Formula	Space group	System	Theory	Remark	Result	experiment
WCrO6	P4/mmm, no. 123	-	PET-OMat-S (machine-learned potential)	-	Voigt–Reuss–Hill shear modulus 98.54 GPa; Young's modulus (Voigt–Reuss–Hill average) 239.8 GPa; elastic stiffness c11 441.5 GPa; elastic stiffness c12 15.34 GPa; elastic stiffness c13 0.77 GPa; elastic stiffness c33 361.7 GPa	-
Ba2NbSnO6	P4/mmm, no. 123	-	SevenNet-0 (machine-learned potential)	without LO-TO splitting	maximum zone-center phonon frequency (no LO-TO splitting) 517 cm-1	-
α-silicon nitride	-	-2.25% biaxial strain parallel to (0001), zero out-of-plane strain	GGA-PBEsol	-	average nearest-neighbor distance ⟨dNN⟩ 1.710 Å; shortest N nearest-neighbour distance 1.705 Å; longest N bond length in the first coordination shell 1.732 Å	-
NiPd	P-3m1, no. 164	uniaxial ε_[1-100] = -2.25%, ε⊥ = 0	GGA-PBE	-	average DOS within approximately ±0.2 eV of the Fermi level 1.952 states/eV per atom; Fermi velocity averaged over the Fermi surface 2.053 10⁵ m/s; spin polarisation of the electronic states near the Fermi level -74.31 %; largest local magnetic moment (spin contribution) 0.805 Bohr magnetons; elastic strain energy 5.603 meV per atom; uniaxial stress (tension positive) -6.174 GPa	-
Li2CdSn	Fm-3m, no. 225	-	r²SCAN	doubtful	Fermi velocity averaged over the Fermi surface 9.419 10⁵ m/s	-
cubic PbHfO3	Pm-3m	-	revTPSS	-	CBM effective mass 0.26 m₀	-
rock-salt scandium arsenide	Fm-3m, no. 225	-	GGA-PBEsol	-	cell volume per atom 19.9 Å³ per atom	volume 20.39 Å³/atom (diffraction)
TaWCP	P3m1, no. 156	-	PET-OMAD-S (machine-learned potential)	-	lowest Γ-point phonon frequency excluding acoustic modes (imaginary reported as negative) 77.29 cm-1	-
ZrSnSi2O8	Immm, no. 71	under biaxial strain of -1.5% in the (001) plane	GGA-PBEsol	-	length of lattice vector a 5.799 Å; b-axis lattice constant 6.265 Å; c-axis length 6.514 Å; volumetric mass density 5.531 g/cm^3; average nearest-neighbor distance ⟨dNN⟩ 1.821 Å; shortest Zr nearest-neighbour distance 2.017 Å	-
SnHgSeTe	Pm, no. 6	under biaxial strain of -0.8% in the (100) plane	vdW-DF	doubtful: the k-mesh, or the interpolation on it, may be too coarse	average DOS within approximately ±0.2 eV of the Fermi level 0.351 states/eV per atom	-
InGa3Se4	P3m1, no. 156	-	PBE+D3(BJ)	-	CBM effective mass 0.09 m₀	-
Ba3Al2TiO8	Cm, no. 8	-	MACE-MPA-0 (machine-learned potential)	-	Voigt–Reuss–Hill shear modulus 31.82 GPa; Young's modulus (Voigt–Reuss–Hill average) 79.17 GPa; Poisson's ratio (Hill) 0.244; polycrystalline longitudinal sound velocity 4.387 km/s; polycrystalline transverse sound velocity 2.553 km/s; θD from elastic constants 337.5 K	-
KHgSb	P63/mmc	-4.5% uniaxial strain along [1-100], other dimensions held	GGA-PBEsol	-	calculated band gap Eg 0.00 eV	KHgSb (P63/mmc): band gap 0.2 eV (roughly, an indirect gap, at 10 K, by angle-resolved photoemission, on a single crystal)
Cr2OSe	P-4m2, no. 115	AFM, alternating (100) planes	DFT-LDA	-	net magnetic moment μ 0.00 μB per atom	-
β-silver(I) telluride	-	under biaxial strain of +1.6% in the (010) plane	PET-OMat-S (machine-learned potential)	-	elastic strain energy 3.015 meV per atom; average in-plane stress (tensile positive) 1.244 GPa	-
NbTaS2Se2	P3m1, no. 156	-	GGA-PBE	-	average DOS within approximately ±0.2 eV of the Fermi level 0.825 states/eV per atom	-